Computed values

Compound  Symmetry  System  Functional  Remark  Result  measured
Cs2RbTaS2Se2  Fmm2  -  DFT (r2SCAN)  -  atomic volume 38.1 Å³ per atom  -
YPtAs  P63/mmc  neutral As-on-Pt antisite (AsPt), 36 atoms per supercell  r2SCAN+SOC  -  electronic density of states near the Fermi level (within about 0.4 eV) 0.295 states/eV per atom  -
Zr5S8  R-3m  Cl substituting for S (ClS) (4-fold site), substitution level 1/32  r2SCAN+SOC  doubtful: the cells may differ in a second way, such as a distortion that only some of them made, so their differences needn't come from the stated change  electronic density of states near the Fermi level (within about 0.4 eV) 0.352 states/eV per atom  -
Mn3FeBC3  Pm  -  DFT (r2SCAN)  -  D_calc 6.352 g/cm3; mean nearest-neighbor separation 1.870 Å; lattice parameter a 4.021 Å; lattice constant b 2.812 Å; lattice parameter c 6.342 Å; conventional unit-cell parameter β 102.8 °  -
Zn3CdS4  Pm  -  hybrid DFT (HSE06)  -  calculated VBM–CBM gap 2.89 eV  Cd0.25Zn0.75S (alloy, P63mc): band gap = 3.2 eV (film, optical absorption)
Hf3Ru4Ge  Pmmm  -  hybrid DFT (HSE06)  -  electronic density of states near the Fermi level (within about 0.4 eV) 0.102 states/eV per atom  -
SmAu2Si2  I4/mmm  -  PBEsol+U+SOC  -  electronic density of states near the Fermi level (within about 0.4 eV) 0.514 states/eV per atom; maximum local spin moment 5.431 Bohr magnetons; largest single-atom μ_orb (magnitude) 1.957 Bohr magnetons  -
CdSe  Fm-3m  Ag substituting for Cd (AgCd), substitution level 1/16  hybrid DFT (HSE06)  -  calculated energy of the lowest unoccupied state relative to the highest occupied state 0.000 eV  -
Cd4ZnTe5  I-4  Se substituting for Te (SeTe) (next to 3 Cd and 1 Zn), substitution level 1/15  WC  -  calculated largest gap near EF 0.684 eV; calculated energy of the lowest unoccupied state relative to the highest occupied state 0.684 eV  Cd0.8Zn0.2Te (alloy, F-43m): optical gap = 1.57 eV (300 K, transmission cut-on energy, optical transmission)
Pd5Au6  C2/m  Pt substituting for Pd (PtPd) (next to 6 Au and 6 Pd), substitution level 1/15  DFT (r2SCAN)  -  electronic density of states near the Fermi level (within about 0.4 eV) 0.687 states/eV per atom  -
Cd2SnSi2O8  C2/m  neutral Sn interstitial, 26-atom cell, from the pure elements  DFT-PBEsol  doubtful: two programs disagree under PBEsol  formation energy E_f -0.22 eV  -
TeSe2  R-3m  -  HSE06+D3  -  atomic volume 27.6 Å³ per atom  -